At the PBEsol+D3(BJ) level, CdHgBr4 [C2/m] shows a calculated lowest direct bandgap of 1.935 eV.
According to HSE06@PBE, the (112̄0) face of MgSiN₂ [P3m1, No. 156] (7.8 Å film) has a calculated lowest direct bandgap of 2.976 eV. In experiments on MgSiN2 (Pna21), the smallest direct gap is 6.35 eV (film, optical transmittance).